DFT results

Within GGA-PBEsol, In2O in Pn-3m (remark: without LO-TO splitting) is found to have a top optical phonon of 317 cm-1.
Within GGA-PBEsol, Ag5PS4Cl2 in Amm2 (+1.12% shear strain between [001] and [100]) (remark: without LO-TO splitting) is found to have a top optical phonon of 500 cm-1.
When AlN (F-43m) is measured, the highest zone-centre phonon is 646 cm⁻¹ (film, infrared spectroscopic ellipsometry). rock-salt AlN was studied in revTPSS (remark: without LO-TO splitting), where its top optical phonon equals 457 cm-1.
Experiment gives PbSe (Fm-3m) a zone-centre TO phonon of 44 cm⁻¹ (300 K). Within r²SCAN, rock-salt PbSe in Fm-3m (remark: without LO-TO splitting) is found to have a top optical phonon of 29 cm-1.
Within PET-OMat-S (machine-learned potential), TiSiO4 in Cmmm (under biaxial strain of +1.6% in the (010) plane) (remark: without LO-TO splitting) is found to have a top optical phonon of 807 cm-1.
Within vdW-DF-cx, CoAuSn8 in C222 (remark: without LO-TO splitting) is found to have a top optical phonon of 190 cm-1.
As measured, MgO (rocksalt, Fm-3m) has a highest zone-centre phonon of 396.5 cm⁻¹ (single crystal, 295 K, infrared reflectance). wurtzite MgO in P63mc was studied in GGA-PBEsol (remark: doubtful; without LO-TO splitting), where its top optical phonon equals 520 cm-1.
Within PBE+D3(BJ), HfTe2 in P-3m1 (+2% biaxial strain in the (0001) plane) (remark: without LO-TO splitting) is found to have a top optical phonon of 179 cm-1.
Pb2SnTiO6 in P4/mmm was studied in r2SCAN+rVV10 (remark: without LO-TO splitting), where its top optical phonon equals 765 cm-1.
Within Stillinger-Weber (force field), Cd2Hg2S3Se in P3m1 (-1% biaxial strain in the (10-10) plane) (remark: without LO-TO splitting) is found to have a top optical phonon of 372 cm-1.
TiSiC2 in P3m1 was studied in SevenNet-l3i5 (machine-learned potential) (remark: without LO-TO splitting), where its top optical phonon equals 833 cm-1.
TiW in Cmmm was studied in EAM (force field) (remark: without LO-TO splitting), where its top optical phonon equals 285 cm-1.
Within PET-OMat-S (machine-learned potential), PtRuGeSi in Pm (remark: without LO-TO splitting) is found to have a top optical phonon of 395 cm-1.
Experiment gives unstrained ZnSe (zinc blende, F-43m) a highest zone-centre phonon of 205 cm⁻¹ (powder, 300 K, Raman scattering). Within vdW-DF-cx, wurtzite ZnSe in P63mc (+3% biaxial strain in the (0001) plane, other dimensions held) (remark: without LO-TO splitting) is found to have a top optical phonon of 204 cm-1.
Within r2SCAN+D3(BJ), AlSe in C2/m (remark: without LO-TO splitting) is found to have a top optical phonon of 472 cm-1.
Within MACE-MPA-0+D3(BJ) (machine-learned potential), HfSiC2 in P3m1 (remark: without LO-TO splitting) is found to have a top optical phonon of 739 cm-1.